With PBEsol, we obtain for rhombohedral Pt4GeTe5 in R-3m (-2.4% biaxial strain in the (11-20) plane) an average DOS within approximately ±0.2 eV of the Fermi level of 0.473 states/eV per atom, a total energy per atom referenced to zero strain of 13.34 meV/atom and a mean in-plane stress (negative in compression) of -4.193 GPa. Calculations on HgBr2 in Cmc21 with r2SCAN+D3(BJ) yield an average volume per atom of 32 Å³/atom. Measurements on it find a volume of 32.73 Å³/atom (diffraction). With r2SCAN+D3(BJ), we obtain for rhombohedral zinc aluminum selenide in R-3m (+3% biaxial strain in the (0001) plane) an average volume per atom of 24 Å³/atom. In experiments on unstrained ZnAl2Se4 (I-4), the volume is 23.58 Å³/atom (diffraction). With r2SCAN, we obtain for hexagonal ZnCaSi in P-6m2 a C13 of 23.79 GPa, a C33 of 85.28 GPa, a C44 of 31.82 GPa, a VRH Poisson's ratio of 0.212, an aggregate compressional wave velocity VP of 5.821 km s⁻¹ and an aggregate shear-wave velocity VS of 3.520 km s⁻¹. With LDA, we obtain for tetragonal CdBeSe2 in I-42d a me* of 0.16 m_e. With r2SCAN, we obtain for orthorhombic TiAg2Se3 in Cmc2_1 (remark: doubtful: it includes the strain energy of another functional's geometry) a ΔEf of -0.6 eV atom⁻¹. With GFN1-xTB (tight binding), we obtain for rhombohedral GaIn3NAs3 in R3m an average volume per atom of 24 Å³/atom. Calculations on Pd2AgCu2In in P-6m2 (at 8 GPa) with r2SCAN yield a dilatation ΔV/V of -4.959 %.